wolframite indium tantalate by optB88-vdW => E$_{f}$ -2.59 eV per atom
spinel mercury chromium selenide by r2SCAN+D3 (remark: D3 may have made this false) => longitudinal wave velocity v$_{l}$ 4.11 km/s, S-wave velocity V$_{S}$ 2.01 km/s, θ$_{Debye}$ 237 K [measured: Debye temperature 540 K (spinel, high temperature range)]
smithsonite (ZnCO3) in R-3c by DFT (PBEsol) => elastic modulus C$_{33}$ 156 GPa, elastic modulus C$_{44}$ 42.6 GPa, elastic modulus C$_{66}$ 69.8 GPa
DyNiSb in F-43m by PBE0 (remark: 4f levels left out) => calculated minimum direct energy gap 2.10 eV
MnP-type nickel monosilicide by BEEF-vdW => a-axis length 5.189 Å, unit cell dimension b 3.364 Å, lattice constant c 5.638 Å [measured: a = 5.15, b = 3.35, c = 5.6 Å (powder, X-ray diffraction, on the paper's own axes)]
CsPbI$_{2}$Br in Pnma by BEEF-vdW => E$_{f}$ -1.18 eV per atom
red bronze KMo3O9 in C2/m by DFT-LDA => atomic volume 12.8 Å³ per atom [measured: volume 13.59 Å³/atom (diffraction)]
hcp zinc in P6$_{3}$/mmc by HSE06+D3 => θ$_{Debye}$ 369 K [measured: Debye temperature 308 K (calorimetric, from low-temperature heat capacity)]
Gd$_{2}$O$_{3}$ (gadolinium(III) oxide) in Ia$\bar{3}$, r2SCAN-optimized structure by PBEsol-1/2 => calculated band gap 4.45 eV [measured: band gap 5.3 eV (approximate)]
aragonite CaCO3 in Pnma by revPBE+D3 => E$_{f}$ -2.26 eV per atom [measured: formation enthalpy -1207.1 kJ/mol (aragonite, 298 K)]
NaCl-type strontium telluride, structure from r2SCAN with the rVV10 vdW correction by r2SCAN0 => calculated minimum direct energy gap 4.20 eV [measured: smallest direct gap 3.6 eV (optical spectroscopy)]
zinc-blende ZnS by AM05 => orientation-averaged shear modulus G 35.6 GPa, orientation-averaged Young's modulus 92.2 GPa, isotropic Poisson ratio ν 0.296, elastic modulus C$_{11}$ 105 GPa, elastic modulus C$_{12}$ 60.8 GPa, elastic modulus C$_{13}$ 60.8 GPa [measured: shear modulus 31.5 GPa (sphalerite, 298 K), Young's modulus 74 GPa (polycrystal, standard CVD), Poisson's ratio 0.318 (isotropic average of measured elastic constants), C11 104.6 GPa (single crystal, 300 K), C12 62.7 GPa (zinc blende)]
AlB2-type zirconium diboride by DFT (PBEsol) => compression modulus 251 GPa [measured: bulk modulus 215 GPa (AlB2 type)]
Sr$_{4}$V$_{2}$O$_{4}$(Se$_{2}$O$_{5}$)(SeO$_{3}$)$_{4}$ in Fdd2 by SCAN => E$_{f}$ -1.96 eV per atom
cubic cobalt diselenide in Pa$\bar{3}$ by LAK => atomic volume 20.5 Å³ per atom [measured: volume 16.76 Å³/atom (diffraction)]
Na$_{2}$Ga$_{2}$GeS$_{6}$ in Fdd2 by r2SCAN0 => calculated band gap 4.95 eV [measured: band gap 3.1 eV (orthorhombic)]
demicheleite-(Cl) (bismuth sulfide chloride) by HSEsol => calculated minimum direct energy gap 2.68 eV [measured: band gap 1.89 eV (experimental value quoted from Springer Materials)]
Bi$_{4}$Ge$_{3}$O$_{12}$ (BGO) in I$\bar{4}$3d by vdW-DF2 => elastic modulus C$_{33}$ 104 GPa, elastic modulus C$_{44}$ 36.3 GPa, elastic modulus C$_{66}$ 36.3 GPa [measured: C44 43.6 GPa (single crystal, 298 K)]
NaYTe$_{4}$O$_{10}$ in P4$_{2}$/nbc, r2SCAN-optimized structure by G0W0@r2SCAN, plus r2SCAN's shift by spin-orbit coupling => calculated minimum direct energy gap 5.30 eV
Na$_{3}$WO$_{4}$Cl in P4/nmm by DFT (PBEsol) => a-axis length 7.493 Å, lattice constant c 5.321 Å [measured: a = 7.518, c = 5.36 Å (293 K, diffraction)]
zinc-blende cuprous chloride in F$\bar{4}$3m by vdW-DF2 => calculated band gap 0.34 eV [measured: band gap 3.4 eV (direct)]
defect stannite HgIn$_{2}$Te$_{4}$ by rev-vdW-DF2 => atomic volume 35.4 Å³ per atom [measured: HgIn2Te4 (I-4): volume 33.81 Å³/atom (diffraction)]
hercynite (iron(II) aluminate) by PET-OMATPES (a learned potential that was trained on r2SCAN), at its own relaxed structure and not DFT's => E$_{f}$ -2.73 eV per atom [measured: formation enthalpy -1995 kJ/mol (298 K, Barin's thermochemical tables)]
rock-salt MgS in Fm-3m by LAK (remark: without LO-TO splitting) => top zone-centre optical mode 222 1/cm [measured: highest zone-centre phonon 240 cm⁻¹ (infrared spectroscopy)]